## tetragonal Al<sub>4</sub>Ni<sub>3</sub>Pd (P4/mmm, #123)
PET-OMat-S (machine-learned potential) results
cell volume per atom: 12.7 Å3/atom

## orthorhombic AuPd (Imm2, #44)
DFT-PBE results
cell volume per atom: 16.6 Å3/atom

## half-Heusler SnAuMg
PBE+D3 results
cell volume per atom: 22.7 Å3/atom
experiment: volume 21.95 Å³/atom (diffraction)

## 2H-AlAuO<sub>2</sub>, under biaxial strain of +0.5% in the (0001) plane
SevenNet-0 (machine-learned potential) results
cell volume per atom: 11.6 Å3/atom

## monoclinic GaAgCd<sub>4</sub>O<sub>6</sub> (P2/m, #10)
MACE-MPA-0 (machine-learned potential) results
cell volume per atom: 13.1 Å3/atom

## trigonal V<sub>2</sub>CuMn<sub>3</sub>O<sub>9</sub> (P3c1, #158)
PBE+U results
cell volume per atom: 11.2 Å3/atom

## wurtzite InAs (P6<sub>3</sub>mc, #186)
DFT (r2SCAN) results
cell volume per atom: 28.5 Å3/atom
experiment: InAs (F-43m): volume 27.79 Å³/atom (diffraction)

## monoclinic Ge<sub>2</sub>SiN<sub>4</sub> (Cc, #9), under biaxial strain of -0.75% in the (001) plane
PET-OMAD-S (machine-learned potential) results
cell volume per atom: 10.6 Å3/atom